half-Heusler TiNiSi was studied in GGA-PBE, where its bulk modulus equals 156 GPa.
Within GGA-PBEsol, MnCo<sub>3</sub> (Pm-3m, #221) is found to have an elastic Debye temperature of 636.0 K.
hexagonal diamond elemental silicon (P6<sub>3</sub>/mmc, #194) (-0.5% strain applied along the [1-100] axis) was studied in GW (G0W0@PBE), where its calculated band gap equals 0.87 eV. In the lab, unstrained Si (4-layer polytype, P63/mmc) shows a band gap of 1.2 eV (optical transmission).
Within PW91, RuNiAl<sub>2</sub> (Cmmm, #65) is found to have a density of states within about 0.4 eV of the Fermi level of 0.287 states/eV per atom.